1. Ca2MgNi7B2 [R3m, #160]: r2SCAN density 5.96 g/cm³, energy above competing phases 239 meV/atom, cohesive energy 4.31 eV/atom, states at Fermi level 0.58 per eV per atom
2. ZrTaN2 [P63/mmc, #194]: r2SCAN formation energy -1.50 eV per atom
3. MgC2O4 [P21/c]: DD-r2SCANH excess of the least direct gap over the band gap by DD-r2SCANH 0.00 eV
4. ScCu4B [R3m, #160]: r2SCAN magnetic moment 0.00 μB per atom
5. TiCuGe [I4/mmm]: r2SCAN+rVV10 volume 14.3 Å³ per atom
6. antifluorite Na2Se [Fm-3m]: HSE06 volume 26.1 Å³ per atom; vs observed: volume = 26.31 Å³/atom (diffraction)
7. NaSi2N3 [Cmc21, #36]: r2SCAN+rVV10 density 3.20 g/cm³, energy above competing phases -137 meV/atom, cohesive energy 5.47 eV/atom
8. Ni6U2O11 [I4/mmm, #139]: r2SCAN+U computed band gap 1.59 eV
9. AgVF6 [P42/mcm, #132]: r2SCAN+U computed band gap 1.35 eV
10. KInBr2 [P21/m, #11]: r2SCAN+rVV10 volume 33.2 Å³ per atom
11. La3Pd3Bi4 [I-43d, #220]: r2SCAN formation energy -0.96 eV per atom
12. OH2SeCl2 [P1, #1]: r2SCAN+D4 density 2.58 g/cm³, energy above competing phases 94 meV/atom
13. Tl2PtI4Cl2 [P21/c, #14]: HSE06 computed band gap 1.44 eV
14. NaN3 [R-3m, #166]: r2SCAN formation energy -0.13 eV per atom; vs observed: formation enthalpy = 21.7 kJ/mol (298.15 K)
15. KAu2 [Fd-3m, #227]: r2SCAN volume 22.4 Å³ per atom; vs observed: KAu2 (P63/mmc): volume = 22.34 Å³/atom (diffraction)
16. Rb2MnCl4 [I4/mmm, #139]: r2SCAN+U density 2.93 g/cm³, energy above competing phases -5 meV/atom; vs observed: density = 2.97 g/cm³ (K2NiF4 type, immersion)